Simulation summary

- trigonal Au2MgSrZn2 (space group P-3m1, #164): HSE12 average DOS within approximately ±0.2 eV of the Fermi level 0.291 states/eV per atom
- β-silicon nitride (space group P6_3/m, #176), uniaxial strain ε = -2.25% along [11-20]: MACE-MPA-0 (machine-learned potential) volume 10.5 Å^3/atom; vs experiment: unstrained Si3N4 (P63/m): volume 10.39 Å³/atom (150 K, diffraction)